DFT results

Q: What does PET-OMat-S (machine-learned potential) give for a Si_Al center in InAlO3 (R3c, no. 161) (on 1 of 8 sublattice sites)?
A: The substitution energy is 2.10 eV.

Q: What does DFT (PBEsol) give for a S_Te center (site 1 of 2) in ordered ZnSe0.5Te0.5 (P2, no. 3) (on 1 of 6 sublattice sites)?
A: The substitution energy is -0.67 eV.

Q: What does GFN1-xTB (tight binding) give for SiGe7 (P-43m)?
A: The calculated band gap E_g is 0.18 eV.

Task: estimate the PET-MAD-S 1.6 (machine-learned potential) result for the (10-10) face of Ti2CN (R-3m, no. 166) (3.5 Å thick film).
Answer: surface energy γ 3.05 J/m2

Task: estimate the HSE06@PBE result for a 2D form of InGaSeTe (R3m, no. 160) (2 ML) (remark: doubtful).
Answer: ionisation energy 5.16 eV

Q: What does PBE0 give for InAl2P3 (P3m1, no. 156) ((0001) biaxial strain ε = -2.4% (a {111} plane of the underlying cubic structure))?
A: The calculated largest E_g near the Fermi energy is 2.370 eV and the calculated highest occupied to lowest unoccupied eigenvalue gap is 2.370 eV.

Q: What does DFT (PBEsol) give for a neutral Zn_Cd center in BeCdZn2S4 (P3m1, no. 156) (32-atom host supercell)?
A: The mean outward NN displacement Δr around the defect is -0.138 Å and the maximum atomic displacement in the host lattice is 0.202 Å.

Task: estimate the Stillinger-Weber (force field) result for Cd10SeSTe8 (Pm).
Answer: Hill shear modulus 21.97 GPa, Hill-averaged Young's modulus 56.73 GPa, highest zone-center phonon frequency of the computed cell 327.7 1/cm, mixing energy relative to Cd5STe4 and Cd5SeTe4 in the Cm structure -0.401 meV/atom, ν_VRH 0.291 and longitudinal sound speed in the polycrystalline material 3.587 km s⁻¹

Q: What does DFT (PBE) give for rock-salt VC (Fm-3m, no. 225)?
A: The electronic DOS in a window of about ±0.2 eV centered on the Fermi energy is 0.571 states/eV per atom and the mean carrier speed at the Fermi energy is 4.613 10⁵ m/s.

Task: estimate the PBE+D3(BJ) result for Bi2Sb2Se3S3 (Pm, no. 6).
Answer: average bond length from S to its 3 closest atoms 2.784 Å

Q: What does DFT-LDA give for the (100) face of LiBiSeTe (Pmn21, no. 31) (8.9 Å thick film)?
A: The ionisation energy is 5.07 eV.

Q: What does DFT-LDA give for the (100) face of ordered PbS0.8Se0.2 (I4/mmm, no. 139) (6.3 Å thick film)?
A: The surface energy γ is 0.70 J/m2.

Q: What does DFT (PBEsol) give for the (11-20) face of AlB4As5 (R3m, no. 160) (7.0 Å thick film)?
A: The electron affinity (EA) is 4.69 eV.

Q: What does r2SCAN+D3(BJ)-ATM give for TaNbWSe2S4 (Cm, no. 8) (remark: doubtful: it includes the strain energy of another functional's geometry)?
A: The mixing energy relative to TaNbWS6 and TaNbWSe6 in the Cm structure is 5.481 meV/atom.

Q: What does DFT-LDA give for a 2D form of SnZnSe2 (R3m, no. 160) (1L)?
A: The cleavage energy is 0.24 J/m2.

Task: estimate the DFT-LDA result for the (11-20) face of AgAl (R-3m, no. 166) (4.4 Å thick film).
Answer: surface energy γ 1.26 J/m2

Q: What does DFT (PBEsol) give for PbZr3O4F6 (Fm-3m, no. 225)?
A: The m_e* is 1.06 mₑ.

Q: What does DFT-LDA give for a neutral V_Pt center in K2PtCl4 (P4/mmm, no. 123) (28-atom host supercell)?
A: The total magnetization of the cell is 2 μ_B and the maximum atom-resolved spin moment is 0.350 μ_B.

Q: What does DFT (PBE) give for an O_N center in Li4NH (I41/a, no. 88) (on 1 of 10 sublattice sites)?
A: The calculated largest E_g near the Fermi energy is 2.058 eV and the calculated highest occupied to lowest unoccupied eigenvalue gap is 0.000 eV.

Q: What does r2SCAN meta-GGA give for the (010) face of Pt3NiSi4 (P21/m, no. 11) (5.3 Å thick film)?
A: The surface energy γ is 1.63 J/m2.

Q: What does DFT (PBE) give for Ti6C5N (C2/m, no. 12)?
A: The electronic DOS in a window of about ±0.4 eV centered on the Fermi energy is 0.190 states/eV per atom.

Q: What does PET-MAD-S 1.6 (machine-learned potential) give for a Sb_P center in GaP (on 1 of 16 sublattice sites)?
A: The substitution energy is 1.06 eV.

Q: What does DFT (PBEsol) give for the (010) face of NbAs2 (C2/m, no. 12) (6.8 Å thick film) (remark: doubtful: it includes the strain energy of another functional's geometry)?
A: The surface energy γ is 1.80 J/m2.

Task: estimate the DFT (PBE) result for the (110) face of AlN (F-43m, no. 216) (9.3 Å thick film).
Answer: ionisation energy 5.67 eV
In experiments on AlN (P63mc), the ionisation energy is 9.5 eV (air-exposed epitaxial film, unchanged after sputter and anneal, synchrotron ARUPS).

Task: estimate the DFT (PBEsol) result for the (010) surface of KHS (P21/m) (9.7 Å film).
Answer: slab thickness between the outermost nuclei 8.425 Å and shortest nearest-neighbor distance 1.362 Å

Task: estimate the rVV10 result for Ga4Te3S (Cm).
Answer: m_e* 0.31 mₑ

Q: What does PBE+D3(BJ) give for a 2D form of Hf2ZrS2Se4 (Cm, no. 8) (2 ML) (remark: doubtful)?
A: The m_e* is 0.34 mₑ.

Task: estimate the DFT (PBE) result for the (110) face of Fe3CoNi2 (Pmmm, no. 47) (6.2 Å thick film).
Answer: average distance from each atom to its closest neighbor 2.486 Å, slab thickness between the outermost nuclei 4.069 Å and shortest nearest-neighbor distance 2.479 Å

Q: What does PET-MAD-S 1.6 (machine-learned potential) give for a neutral V_B center in TaWB2 (R-3m, no. 166) (28-atom host supercell, chemical potentials taken from the elemental phases)?
A: The formation energy E_f is 0.53 eV.

Q: What does HSE06@PBE give for the (010) surface of GaAl3As4 (Cm) (9.9 Å film)?
A: The calculated band gap E_g is 2.10 eV.
Experimentally, bulk Ga0.25Al0.75As (alloy, F-43m) has a band gap of 2.0 eV (300 K, indirect, Schottky barrier photoresponse).

Task: estimate the r2SCAN meta-GGA result for Ge3Sb2SeS2Te3 (Cm, no. 8) (remark: doubtful: the cell and its end members may not have kept one structure).
Answer: mixing energy relative to Ge3Sb2Se3Te3 and Ge3Sb2S3Te3 in the Cm structure -1.221 meV/atom

Q: What does HSE06@PBE give for orthorhombic Ag2SO4 (Fddd, no. 70)?
A: The calculated band gap E_g is 2.94 eV.
Experiment gives Ag2SO4 (Fddd) an optical gap of 3.86 eV (at room temperature, by diffuse reflectance, on a polycrystalline sample).